When ScZnIn2 (P4/mmm) is calculated with DFT (r2SCAN), the a-axis length is 4.348 Å, the c lattice constant is 4.285 Å, the ρ is 6.970 g/cm³ and the nearest-neighbor distance averaged over all atoms is 3.052 Å. We ran DFT (r2SCAN) on WRuCoNi (Pmmm) ((001) biaxial strain, ε = +3%) and found that its a-axis length is 3.745 Å, its lattice parameter b is 3.792 Å, its c lattice constant is 3.620 Å, its ρ is 13.00 g/cm³, its nearest-neighbor distance averaged over all atoms is 2.604 Å and its shortest Ni nearest-neighbour distance is 2.604 Å. When monoclinic Ga₂O₃ ((001) biaxial strain, ε = -3%) is calculated with DFT (r2SCAN), the a-axis length is 11.91 Å, the lattice parameter b is 2.957 Å, the c lattice constant is 5.949 Å, the ρ is 6.114 g/cm³, the nearest-neighbor distance averaged over all atoms is 1.853 Å and the shortest Ga nearest-neighbour distance is 1.827 Å. In the lab, Ga2O3 (C2/m) shows a = 4.982, c = 13.433 Å (298 K, on the paper's own axes). In the lab, unstrained Ga2O3 (β, C2/m) shows a density of 5.88 g/cm³ (X-ray density). When SbNS2Cl6 (Immm) is calculated with HSE06+D3, the a-axis length is 7.162 Å, the lattice parameter b is 8.041 Å, the c lattice constant is 9.489 Å, the ρ is 2.507 g/cm³, the nearest-neighbor distance averaged over all atoms is 2.106 Å and the shortest S nearest-neighbour distance is 1.475 Å. When SbNS2Cl6 (Immm) is measured, a = 7.07, b = 7.976, c = 9.299 Å (diffraction, on the paper's own axes). We ran DFT (r2SCAN) on RhIn₂ (Cmc2₁) (uniaxial strain ε = -3% along [001]) and found that its a-axis length is 3.046 Å, its lattice parameter b is 13.42 Å, its c lattice constant is 6.459 Å, its ρ is 8.367 g/cm³, its nearest-neighbor distance averaged over all atoms is 2.661 Å and its shortest In nearest-neighbour distance is 2.645 Å. When In₂Se₅S (P1) is calculated with r2SCAN+D3(BJ), the a-axis length is 4.037 Å, the lattice parameter b is 6.896 Å, the c lattice constant is 8.910 Å, the ρ is 4.862 g/cm³, the nearest-neighbor distance averaged over all atoms is 2.431 Å and the shortest In nearest-neighbour distance is 2.479 Å. When Ta₂AlCo₅ (C222) (uniaxial strain ε = -1.2% along [100]) is calculated with DFT (r2SCAN), the a-axis length is 5.090 Å, the lattice parameter b is 7.588 Å, the c lattice constant is 5.192 Å, the ρ is 11.32 g/cm³, the nearest-neighbor distance averaged over all atoms is 2.523 Å and the shortest Al nearest-neighbour distance is 2.531 Å. When CaMnCr₄Se₈ (F-43m) (uniaxial strain ε = -0.5% along [111]) is calculated with hybrid DFT (HSE06), the a-axis length is 10.89 Å, the ρ is 4.813 g/cm³, the nearest-neighbor distance averaged over all atoms is 2.562 Å, the shortest Ca nearest-neighbour distance is 2.703 Å, the longest center-to-vertex distance in the Ca coordination polyhedron is 2.705 Å and the average strain perpendicular to the loading direction is 0.162 %. When LaZnSi (P6₃/mmc) is calculated with DFT (PBEsol), the a-axis length is 4.172 Å, the c lattice constant is 8.645 Å, the ρ is 5.920 g/cm³ and the nearest-neighbor distance averaged over all atoms is 2.685 Å. When NaLiCdO₂ (P3m1) is calculated with DFT (r2SCAN), the a-axis length is 3.383 Å, the c lattice constant is 6.235 Å, the ρ is 4.686 g/cm³, the nearest-neighbor distance averaged over all atoms is 2.141 Å, the shortest O nearest-neighbour distance is 1.956 Å and the longest center-to-vertex distance in the O coordination polyhedron is 2.399 Å. We ran DFT (PBEsol) on CsClF₂ (C2/m) (remark: doubtful) and found that its a-axis length is 8.574 Å and its c lattice constant is 5.595 Å. When Pb₃Ge₅ (Pmm2) is calculated with DFT (r2SCAN), the a-axis length is 4.233 Å, the lattice parameter b is 8.770 Å, the c lattice constant is 6.334 Å, the ρ is 6.954 g/cm³, the nearest-neighbor distance averaged over all atoms is 2.591 Å and the average distance from Ge to its 4 nearest neighbors is 2.604 Å.